DFT results

We ran EDIP (force field) on 36H-SiC [P3m1] (+4.5% uniaxial strain along [0001]) and found that its average volume per atom is 10.7 Å3/atom. Experiment gives unstrained SiC (P3m1) a volume of 10.33 Å³/atom (diffraction).
We ran PET-MAD-S 1.6+D3(BJ) (machine-learned potential) on monoclinic In2Al3N5 [C2/m] and found that its average volume per atom is 9.9 Å3/atom.
When Mn8Ge [I4/mmm] (-0.8% biaxial strain in the (001) plane) is calculated with GGA-PBEsol, the average volume per atom is 10.7 Å3/atom.
When trigonal SnHg2STe2 [P3m1] is calculated with vdW-DF-cx, the average volume per atom is 32.0 Å3/atom.